TiSnTe4 (P3m1)
functional: rVV10
remark: without LO-TO splitting
ω_max(Γ): 218 cm-1

Mo2Si8TiW (Pmmm)
functional: DFT-r2SCAN
DOS near E_F (about ±0.4 eV): 0.231 states/eV per atom

RuB (P-6m2)
functional: DFT-HSE06
remark: doubtful: it includes the strain energy of another functional's geometry
enthalpy of formation: -0.47 eV atom⁻¹

SrCaO2 (P4/mmm)
functional: AFQMC
cohesive energy E_c: 5.310 eV atom⁻¹

S2SeSr3 (P-3m1)
functional: DFT (LDA)
atomic volume: 26.7 Å³ per atom

La2O6PbSn (R3)
functional: HSEsol+SOC
effective mass of electrons: 1.59 mₑ

wurtzite gallium monophosphide, (10-10) biaxial strain, ε = -0.75%
functional: DFT-PBEsol
calculated minimum direct band gap: 1.216 eV
lab value: GaP (P63mc): band gap = 2.19 eV (nanostructure, film, 10 K, photoluminescence excitation)

cesium hexafluoroiodate(V) (CsIF6) (R-3m)
functional: mBEEF
remark: doubtful
hole effective mass (harmonic mean over directions): 5.016 mₑ